How well do first-principles methods describe C3H10BF4N (P21/m)?

Volume
- calculated, r²SCAN+rVV10: 8.26 Å³/atom
- measured: 8.81 Å³/atom (100 K, diffraction)